First-principles data

* Sn5GeSi3C3 [Cm], +1% biaxial strain in the (010) plane: CHGNet 0.3.0 (machine-learned potential) (remark: without LO-TO splitting) highest zone-center phonon 543 cm⁻¹
* rhombohedral zirconium ditelluride (ZrTe2) [R-3m]: rVV10 (remark: without LO-TO splitting) highest zone-center phonon 208 cm⁻¹
* MgZnHg4Se4Te2 [Cm]: PET-MAD-S 1.6 (machine-learned potential) (remark: without LO-TO splitting) highest zone-center phonon 265 cm⁻¹
* rhombohedral Pb3S2Se3Zn2 [R3m], in the unit cell of Pb3Sn2S2Se3: r²SCAN (remark: without LO-TO splitting) highest zone-center phonon 226 cm⁻¹
* cubic AlCdLaY [F-43m]: PET-MAD-S 1.6 (machine-learned potential) (remark: without LO-TO splitting) highest zone-center phonon 188 cm⁻¹
* Al4NP2Sb [P3m1]: r²SCAN (remark: without LO-TO splitting) highest zone-center phonon 721 cm⁻¹
* cubic Ba2LiNbO6 [Fm-3m]: MACE-MPA-0 (machine-learned potential) (remark: without LO-TO splitting) highest zone-center phonon 666 cm⁻¹
* CrB-type YSi [Cmcm]: MACE-MPA-0 (machine-learned potential) (remark: without LO-TO splitting) highest zone-center phonon 292 cm⁻¹
* Y2In3Ga3N8 [P3m1]: r²SCAN (remark: without LO-TO splitting) highest zone-center phonon 720 cm⁻¹
* tetragonal platinum(II) sulfide, -3% (100) biaxial strain: r²SCAN (remark: without LO-TO splitting) highest zone-center phonon 511 cm⁻¹
* hexagonal Au2Cr [P6_3/mmc]: HSE (remark: not the ground state; without LO-TO splitting) highest zone-center phonon 215 cm⁻¹
* orthorhombic AlAs3BIn [Pmn2_1]: GGA-PBEsol (remark: without LO-TO splitting) highest zone-center phonon 587 cm⁻¹
* NiAs-type barium oxide [P6_3/mmc], -2% (11-20) biaxial strain: HSE (remark: without LO-TO splitting) highest zone-center phonon 449 cm⁻¹; vs measured: unstrained BaO (Fm-3m): highest zone-centre phonon = 146 cm⁻¹ (infrared TO mode)
* V3C2N [Immm], +0.5% biaxial strain in the (001) plane: GGA-PBEsol (remark: without LO-TO splitting) highest zone-center phonon 695 cm⁻¹
* monoclinic ordered TiTe0.75Se0.25 [C2], in the unit cell of Hf4Te3Se: GGA-PBEsol (remark: without LO-TO splitting) highest zone-center phonon 227 cm⁻¹
* hexagonal AgRbTe [P6_3/mmc]: PET-OMat-S+D3(BJ) (machine-learned potential) (remark: without LO-TO splitting) highest zone-center phonon 140 cm⁻¹
* SrAg2Au [R3m]: MACE-MPA-0 (machine-learned potential) (remark: without LO-TO splitting) highest zone-center phonon 140 cm⁻¹
* tetragonal AuLiO2Sc2Te2 [P-4m2]: GGA-PBEsol (remark: without LO-TO splitting) highest zone-center phonon 494 cm⁻¹
* layered perovskite strontium orthotitanate, +1% (110) biaxial strain: GGA-PBEsol (remark: without LO-TO splitting) highest zone-center phonon 549 cm⁻¹; vs measured: unstrained Sr2TiO4 (I4/mmm): highest zone-centre phonon = 578 cm⁻¹ (powder, Raman)
* cubic trichromium silicide (Cr3Si) [Fm-3m], +1.6% uniaxial deformation along [001]: GGA-PBEsol (remark: without LO-TO splitting) highest zone-center phonon 389 cm⁻¹
* rhombohedral At2KLiSe6 [R3]: PET-MAD-S 1.6 (machine-learned potential) (remark: without LO-TO splitting) highest zone-center phonon 345 cm⁻¹
* trigonal Cs2I3Rb [P-3m1]: MACE-MPA-0 (machine-learned potential) (remark: without LO-TO splitting) highest zone-center phonon 78 cm⁻¹
* tetragonal Co3TaTi4 [P4/mmm]: GGA-PBEsol (remark: without LO-TO splitting) highest zone-center phonon 323 cm⁻¹
* rhombohedral AgCo3NbNi [R3m], +1.5% (0001) biaxial strain: r²SCAN (remark: without LO-TO splitting) highest zone-center phonon 357 cm⁻¹
* monoclinic KRbS5 [Cm], in the unit cell of RbKSe5: r²SCAN (remark: without LO-TO splitting) highest zone-center phonon 499 cm⁻¹
* orthorhombic cesium nitrate (CsNO3) [Pmmn], -1% (100) biaxial strain: r²SCAN (remark: without LO-TO splitting) highest zone-center phonon 1411 cm⁻¹
* Li7TaO6 [R3], +1.2% uniaxial strain along [0001]: GGA-PBEsol (remark: without LO-TO splitting) highest zone-center phonon 737 cm⁻¹
* rhombohedral ordered Na0.5K0.5H [R3m]: DFT-LDA (remark: without LO-TO splitting) highest zone-center phonon 910 cm⁻¹
* LiInSb [P-3m1]: GGA-PBEsol (remark: without LO-TO splitting) highest zone-center phonon 305 cm⁻¹
* monoclinic Ca2N3Ta [C2/c]: PET-OMat-S+D3(BJ) (machine-learned potential) (remark: without LO-TO splitting) highest zone-center phonon 756 cm⁻¹
* Zr4RuCu [Cmmm], -0.5% biaxial strain in the (100) plane: GGA-PBEsol (remark: without LO-TO splitting) highest zone-center phonon 230 cm⁻¹
* rhombohedral AuPtSrZn [R3m], in the unit cell of SrPtCuZn: MACE-MPA-0 (machine-learned potential) (remark: without LO-TO splitting) highest zone-center phonon 194 cm⁻¹